Simulation summary

We ran SevenNet-l3i5 (machine-learned potential) on tetragonal MgCdSn2As4 (space group I-4) (remark: without LO-TO splitting) and found that its ω_max(Γ) is 265 cm^-1.

When TaWMo2Si8 (space group Pmmm) is calculated with optB88-vdW, the E_form is -0.2 eV per atom.

We ran PBEsol on hexagonal NbTiRuC (space group P-6m2) and found that its elastic stiffness c33 is 437.2 GPa, its elastic stiffness c44 is 48.93 GPa, its Voigt-Reuss-Hill Poisson ratio ν_VRH is 0.337, its polycrystalline P-wave velocity is 6.593 km/s, its transverse acoustic velocity v_T in polycrystalline form is 3.268 km/s and its θ_D from elastic constants is 465.7 K.

We ran PBEsol on MgZn2S2Se (space group P3m1) (+1% biaxial strain in the (0001) plane, other dimensions held) and found that its calculated minimum direct band gap is 1.671 eV.

We ran HSE06+D3(BJ) on trigonal AcF2I (space group P-3m1) and found that its atomic volume is 23 A^3/atom.

We ran r2SCAN on monoclinic GaPS2Se2 (space group C2) and found that its wavenumber of the lowest-lying optical phonon at the Brillouin zone centre (negative if imaginary) is 61.27 cm^-1, its average κ_L at 300 K is 4.553 W/m·K and its direction-averaged lattice contribution to the thermal conductivity at 300 K with every element isotopically pure is 4.665 W/m·K.

When cubic YScF6 (space group Fm-3m) is calculated with PET-MAD-S 1.6 (machine-learned potential), the wavenumber of the lowest-lying optical phonon at the Brillouin zone centre (negative if imaginary) is -41.27 cm^-1.

When monoclinic Ba2Ag2O3 (space group C2/m) is calculated with r2SCAN, the electron band mass is 0.72 m_e.

When orthorhombic Rb2TeS2 (space group Cmc21) ((001) plane strained biaxially by +1%) is calculated with PBEsol, the wavenumber of the lowest-lying optical phonon at the Brillouin zone centre (negative if imaginary) is 46.83 cm^-1.

When monoclinic BaAg2SiTe3Se (space group Cm) is calculated with r2SCAN, the wavenumber of the lowest-lying optical phonon at the Brillouin zone centre (negative if imaginary) is 12.71 cm^-1.

When tetragonal BaSrCuO2Se (space group I4/mmm) ((001) biaxial strain, ε_∥ = +1.5%, ε_⊥ = 0) is calculated with r2SCAN, the calculated band gap E_g is 0.0 eV.

When trigonal LiTlZrF6 (space group P312) is calculated with HSE06 (remark: without LO-TO splitting), the ω_max(Γ) is 578 cm^-1.

We ran LDA on tetragonal Pb2CdSnTe4 (space group P4mm) ((110) plane strained biaxially by -2.4%) and found that its calculated band gap E_g is 0.0 eV.

When AlN (space group F-43m) is calculated with G0W0+BSE, the n(589 nm) with excitonic effects is 2.162. Experimentally, AlN (wurtzite, P63mc) has a refractive index of 2.1 (at 555 nm, 300 K).

When Ga2Al3Sb5 (space group C2) is calculated with PET-OMAD-S (machine-learned potential), the Voigt–Reuss–Hill shear modulus is 28.18 GPa, the Young's modulus E in the Hill approximation is 70.70 GPa, the Voigt-Reuss-Hill Poisson ratio ν_VRH is 0.254, the Vickers hardness (empirical model) is 4.256 GPa, the polycrystalline P-wave velocity is 4.236 km/s and the transverse acoustic velocity v_T in polycrystalline form is 2.432 km/s.

We ran LDA on tetragonal BaSr2Zn (space group P4/mmm) and found that its basal-plane ρλ is 21.52 10⁻¹⁶ Ω m² and its c-axis resistivity–mean free path product is 19.74 10⁻¹⁶ Ω m².

When zinc blende HgSe ((110) plane strained biaxially by +1%) is calculated with PET-OMat-S (machine-learned potential), the atomic volume is 31 A^3/atom. Experimentally, unstrained HgSe (F-43m) has a volume of 28.15 Å³/atom (diffraction).

We ran r²SCAN+D3(BJ) on AlPTeSe3 (space group P1) and found that its harmonic average of the effective mass of holes over crystal directions is 0.680 m_e.

When monoclinic LiAlSe2O8 (space group C2/m) is calculated with rMS-RPBEl (remark: doubtful: it relaxed to a cell whose proportions differ from the given one's by over 8%), the electron band mass is 0.66 m_e.

When Ga5AlP2As4 (space group R3) (+3.6% uniaxial strain along [1-100], other dimensions held) is calculated with SevenNet-0 (machine-learned potential), the strain energy is 9.520 meV/atom and the axial stress under uniaxial loading (tensile positive) is 3.632 GPa.

When Ti2Si3C5 (space group I-4m2) is calculated with r2SCAN, the harmonic average of the effective mass of holes over crystal directions is 0.669 m_e.

We ran r2SCAN on monoclinic Ag2CdSnSeSTe2 (space group Cm) and found that its atomic volume is 30 A^3/atom.

When KZnCl3 (space group Cmc21) is calculated with rVV10 (remark: doubtful), the harmonic average of the effective mass of holes over crystal directions is 1.933 m_e.

When tetragonal YZrBi (space group P4/nmm) is calculated with SevenNet-0 (machine-learned potential), the E_form is -0.6 eV per atom.